C3H4KN9O3 (P-1): theory against experiment

Volume: expt.: 11.72 Å³/atom (200 K, diffraction) | calculated: r2SCAN+rVV10 10.91 Å³/atom